[HSE06] InTe(101) slab (space group I4/mcm), d_slab = 10.8 Å (remark: doubtful: the gap is so narrow that the bands may be crossed or inverted): computed minimum direct band gap = 0.762 eV; vs experiment: bulk InTe (tetragonal TlSe-type, I4/mcm): band gap 0.4 eV (77 K, scanning tunnelling spectroscopy)
[r²SCAN] ScIn4N5(100) slab (space group I4/m), d_slab = 14.6 Å: computed minimum direct band gap = 0.916 eV
[HSE06] BaPdO3(11-20) slab (space group P63mc), d_slab = 11.3 Å: computed minimum direct band gap = 3.065 eV
[r2SCAN+D3(BJ)] Hf5SSe8Te (space group Cm), isolated sheet, 1 monolayer: computed minimum direct band gap = 1.570 eV